Compound	Symmetry	experimental value	Functional	Lowest zone-centre optic phonon wavenumber calculated with PBEsol (negative when imaginary) [cm^-1]	ω_max(Γ) (PBEsol, no NAC) [cm^-1]	Minimum phonon wavenumber over wave vectors that double the unit cell (DFT-PBEsol, negative when imaginary) [cm^-1]	Most negative phonon frequency (PBEsol, 0 if no imaginary modes) [cm^-1]	ω_max (PBEsol phonons) [cm^-1]	PBEsol mean phonon frequency ⟨ω⟩ [cm^-1]
Ba2MgMoO6	Fm-3m	highest zone-centre phonon = 779 cm⁻¹ (powder, Raman)	PBEsol, harmonic	116	776	83	0	776	317